Computed values

Within a Pourbaix diagram (r2SCAN, with tabulated energies of ions and oxides), LaNdThAl6 (P6mm, no. 183) (pH: 7) is found to have a ΔG_pbx (pH 7, 0 V) of 4.69 eV per atom, an atomic fraction lost to dissolution or gas evolution at pH 7 and 0 V (excluding O and H) of 22 % and a Pilling–Bedworth ratio for the O-containing solids formed at pH 7 and 0 V of 1.5.